First-principles data

- MoP (P63/mmc): PBEsol average volume per atom 14.2 Å^3/atom [measured: MoP (P-6m2): volume 14.35 Å³/atom (diffraction)]
- ZnCdTe2 (P-4m2): MACE-MPA-0 (machine-learned potential) average volume per atom 33.2 Å^3/atom
- sodium metaniobate (R3c): MACE-MPA-0 (machine-learned potential) average volume per atom 12.6 Å^3/atom [measured: volume 11.93 Å³/atom (84 K, diffraction)]
- MgCd2ZnTe2Se2 (P1): PBEsol average volume per atom 29.0 Å^3/atom
- PtRuPd2Ni2Si3 (Amm2): PBEsol average volume per atom 12.9 Å^3/atom
- Ga2AlP3 (Imm2): PET-MAD-S 1.6 (machine-learned potential) average volume per atom 20.3 Å^3/atom
- ZnHgSTe (R3m): r2SCAN average volume per atom 27.2 Å^3/atom
- Al2GaB3N3As3 (P-62m): optB88-vdW average volume per atom 16.3 Å^3/atom
- lutetium orthoniobate (P2/c): MACE-MPA-0 (machine-learned potential) average volume per atom 12.1 Å^3/atom
- Ga3AlAs2N2 (Pm): PET-OMAD-S (machine-learned potential) average volume per atom 16.2 Å^3/atom
- GeSi3O8 (Immm): rigid-ion Morse (force field) average volume per atom 8.6 Å^3/atom
- CsNaF3 (Pm-3m): PET-MAD-S 1.6 (machine-learned potential) average volume per atom 17.8 Å^3/atom
- LaSc7 (P-6m2): r2SCAN average volume per atom 26.3 Å^3/atom
- stishovite (silicon(IV) oxide): r2SCAN average volume per atom 7.8 Å^3/atom [measured: volume 7.75 Å³/atom (diffraction)]
- Sr2HgSn (I4/mmm): PET-MAD-S 1.6 (machine-learned potential) average volume per atom 32.0 Å^3/atom
- W2Cr2P3N (P3m1): PET-OMat-S (machine-learned potential) average volume per atom 12.6 Å^3/atom